Computed values

Calculations on a neutral platinum antisite on the tellurium site (site 1 of 2) in Pt4SSe5Te2 [P1] (24-atom cell) with rVV10 yield a D(E) averaged from about 0.4 eV below to about 0.4 eV above EF of 0.297 states/eV per atom.
Calculations on the (311) MoV surface [Fd-3m] (11.0 Å film) with PBEsol yield a surface energy σ of 3.44 J/m^2.
With HSE06, we obtain for tin-site aluminum in ordered Sn0.125Si0.875 [P21/m] (1 in 8) a D(E) averaged from about 0.4 eV below to about 0.4 eV above EF of 0.099 states/eV per atom.
With r2SCAN+rVV10, we obtain for nitrogen-site sulfur (site 7 of 7) in V3Zr4N7 [R3m] (4.76% S) (remark: doubtful: the cells may be in different spin or electronic states, so their differences needn't come from the stated change) a D(E) averaged from about 0.4 eV below to about 0.4 eV above EF of 0.494 states/eV per atom and a total spin moment ms of the cell of 15.85 μ_B.
With PBEsol, we obtain for Pb substituting for Ga in TaV2Ga [P4/mmm] (1 in 8) a substitution energy E_sub of 1.75 eV.
With r2SCAN, we obtain for Al2Au2U [Cmme] (remark: not the ground state) a D(E) averaged from about 0.2 eV below to about 0.2 eV above EF of 0.734 states/eV per atom, a spin polarization around the Fermi energy of 32.75 % and a largest local spin magnetic moment μ_spin of 2.691 μ_B.
Calculations on boron-site gallium in RuB2 [Pmmn] (1 in 16) with r2SCAN yield an a-axis lattice constant of 2.948 Å, a cell length b of 4.701 Å, a unit cell dimension c of 4.078 Å and a lattice volume change on a per-atom basis of 4.912 %.
Experiment gives MgO2 (Pa-3) an optical gap of 4.41 eV (nanostructure, UV-Vis absorption). With r2SCAN, we obtain for magnesium-site silicon in cubic MgO2 (1 in 8) a calculated largest eigenvalue gap in the neighborhood of the Fermi level of 2.439 eV and a calculated HOMO-LUMO gap of 2.439 eV.
With HSE06, we obtain for the (110) HfTe4 surface [P4/mcc] (9.2 Å film) (remark: doubtful: it includes the strain energy of another functional's geometry) a surface energy σ of 0.03 J/m^2.
Calculations on Pb4Sr4S4Te3Se [R3m] with AM05 (remark: doubtful: it includes the strain energy of another functional's geometry) yield a formation enthalpy of -1.15 eV atom⁻¹.
Calculations on aluminum-site manganese in AlCuTe2 [I-42d] (1 in 10) with r2SCAN (remark: doubtful) yield a substitution energy E_sub of 0.37 eV.
With HSE06, we obtain for titanium-site zirconium in Ni2TiTe3 [P21/m] (1 in 4) (remark: doubtful: it includes the strain energy of another functional's geometry) a substitution energy E_sub of -0.46 eV.
With PBEsol, we obtain for Ga4Ba [I4/mmm] a formation enthalpy of -0.49 eV atom⁻¹.
Calculations on platinum-site silver in NiPtHf2Si2 [R3m] (1 in 4) with r2SCAN+rVV10+SOC yield a substitution energy E_sub of 3.61 eV.
Calculations on Al2B4PAs5 [Cm] with r2SCAN yield a calculated largest eigenvalue gap in the neighborhood of the Fermi level of 0.781 eV and a calculated HOMO-LUMO gap of 0.781 eV.
Calculations on the (010) Ga4InAsSb4 surface [Cm] (4.3 Å film) with HISS yield a valence band maximum below the vacuum level of 5.47 eV.
Calculations on niobium-site yttrium in NbS [P3m1] (1 in 18) with GFN1-xTB (tight binding) yield a D(E) averaged from about 0.4 eV below to about 0.4 eV above EF of 1.648 states/eV per atom.
Calculations on the (110) La5P4S surface [I4/mmm] (11.9 Å film) with PBEsol yield a surface energy σ of 0.69 J/m^2.
Calculations on the (11-20) Ni3Co surface [R-3m] (6.1 Å film) with EAM (force field) yield a surface energy σ of 2.12 J/m^2.
Calculations on a neutral tantalum monovacancy in Nb6Ta2Ti [C2/m] (36-atom cell) with HSE06 yield a D(E) averaged from about 0.4 eV below to about 0.4 eV above EF of 1.102 states/eV per atom.
Calculations on a neutral Se vacancy in HfSe [P63/mmc] (36-atom cell, Se-rich) with MACE-MPA-0 (machine-learned potential) yield a formation energy E_f of 3.27 eV.
Calculations on AlAu6Ag2 [Immm] with EAM (force field) yield a GH of 30.32 GPa, an isotropic Young's modulus in the Voigt–Reuss–Hill (VRH) scheme of 84.94 GPa, a largest normal-mode wavenumber at the simulation cell's Brillouin-zone center of 226.5 cm^-1, a Poisson's ratio (Voigt–Reuss–Hill average) of 0.401, a polycrystalline longitudinal elastic wave velocity vl of 3.426 km/s and an aggregate shear-wave velocity VS of 1.393 km/s.
Calculations on the (110) surface of Sr2MgAg [P4/mmm] (5.5 Å film) with PBEsol yield a surface energy σ of 0.48 J/m^2.
Calculations on AlPd5Y [P4/mmm] with r2SCAN yield an a-axis lattice constant of 4.082 Å and a unit cell dimension c of 7.044 Å.
Experiment gives WMn3O6 (Ni3TeO6-type, R3) an ordered moment of 4.4 μB (for Mn, 5 K, neutron powder diffraction). Calculations on WMn3O6 [R-3] with PBEsol (remark: not the ground state) yield a largest local spin magnetic moment μ_spin of 4.094 μ_B.
With HSEsol, we obtain for a neutral titanium self-interstitial in CuTi4Si4 [C2/m] (27-atom cell) a D(E) averaged from about 0.4 eV below to about 0.4 eV above EF of 0.361 states/eV per atom.
With PBEsol, we obtain for the (100) RaI4 surface [P-1] (5.8 Å film) a surface energy σ of 0.13 J/m^2.
With PBEsol, we obtain for Al5In [P2/m] (remark: doubtful) a D(E) averaged from about 0.4 eV below to about 0.4 eV above EF of 0.370 states/eV per atom.
With HSE06, we obtain for tantalum-site tin (next to 5 Pd and 9 Ta) in Pd2Ta5 [I4/mmm] (1 in 25) a D(E) averaged from about 0.4 eV below to about 0.4 eV above EF of 0.668 states/eV per atom.
When Bi2Te2Se (kawazulite, rhombohedral tetradymite-type, R-3m) is measured, the band gap is 0.3 eV (single crystal, 295 K, infrared reflectance with Kramers-Kronig analysis). Calculations on Bi2Te2Se [P21/m] with PBEsol yield a calculated band gap of 0.28 eV.
With HSE03, we obtain for the (110) Zr8N2O3 surface [C2/m] (11.0 Å film) (remark: doubtful: it includes the strain energy of another functional's geometry) a surface energy σ of 2.06 J/m^2.
With PBEsol, we obtain for the (001) NiYMg2 surface [Cmcm] (12.3 Å film) a D(E) averaged from about 0.2 eV below to about 0.2 eV above EF of 0.577 states/eV per atom.